[MACE-MPA-0 (machine-learned potential)] HfCo₂Ge (P4/mmm, #123): volume per atom = 14.0 Å³ per atom
[PW91] Rh (rhodium metal): volume per atom = 14.1 Å³ per atom; vs observed: volume 13.75 Å³/atom (diffraction)
[PET-OMAD-S (machine-learned potential)] ZrNbCN (P4mm, #99), 2/2 superlattice: volume per atom = 11.5 Å³ per atom
[r²SCAN+rVV10] NbWSSe₃ (Pmm2, #25): volume per atom = 20.8 Å³ per atom
[GGA-PBEsol] Ca₂Mg₂As₂IBr (Pmm2, #25), 2/2 superlattice: volume per atom = 33.9 Å³ per atom
[GGA-PBE] In₂GaSb₃ (I4̄m2, #119): volume per atom = 34.3 Å³ per atom
[PET-OMat-S (machine-learned potential)] TaNbAsP (Pmn2₁, #31), 2/2 superlattice: volume per atom = 16.9 Å³ per atom
[GGA-PBE] TaTiCN (P3m1, #156): volume per atom = 10.9 Å³ per atom
[GFN1-xTB (tight binding)] WMoSe2S2 (P3m1), 4 + 4 superlattice (remark: doubtful: it relaxed to a cell whose proportions differ from the given one's by over 8%): volume per atom = 18.2 Å³ per atom
[revPBE] Ir (iridium): volume per atom = 14.6 Å³ per atom; vs observed: volume 14.15 Å³/atom (diffraction)
[PET-OMAD-S (machine-learned potential)] Ag₃Au₃InSn (P6̄m2, #187), 1/1 superlattice: volume per atom = 18.1 Å³ per atom
[PET-OMat-S (machine-learned potential)] MgVAs₂ (P6₃/mmc, #194): volume per atom = 18.0 Å³ per atom
[GGA-PBEsol] WSiC₂ (P6₃mc, #186): volume per atom = 11.6 Å³ per atom
[MACE-MPA-0 (machine-learned potential)] TiMoC (P3m1, #156): volume per atom = 12.3 Å³ per atom
[r²SCAN] TiNbRe₂ (C2/m, #12): volume per atom = 15.6 Å³ per atom
[SevenNet-l3i5 (machine-learned potential)] SnPbSeS (P4/mmm, #123): volume per atom = 27.4 Å³ per atom
[PET-OMAD-S (machine-learned potential)] Mg₂ZnCdHg₂Te₆ (Pmm2, #25), 1/1 superlattice: volume per atom = 33.0 Å³ per atom
[PET-OMat-S (machine-learned potential)] Cd₂SeTe (P4̄m2, #115): volume per atom = 33.0 Å³ per atom
[Stillinger-Weber (force field)] CdHgS₂ (P3m1, #156), 3/3 superlattice: volume per atom = 25.0 Å³ per atom
[MACE-MPA-0 (machine-learned potential)] PtAu (Cmme), 2 + 2 superlattice: volume per atom = 17.0 Å³ per atom
[PET-MAD-S 1.6 (machine-learned potential)] In₂GaAlP₄ (Pmm2, #25): volume per atom = 22.9 Å³ per atom
[r²SCAN] BaCaNb₂O₆ (Amm2, #38): volume per atom = 13.3 Å³ per atom
[GGA-PBE] GaScAs₂ (R3m, #160): volume per atom = 26.4 Å³ per atom
[GGA-PBE] CsNaAu₂ (P4/mmm, #123): volume per atom = 30.9 Å³ per atom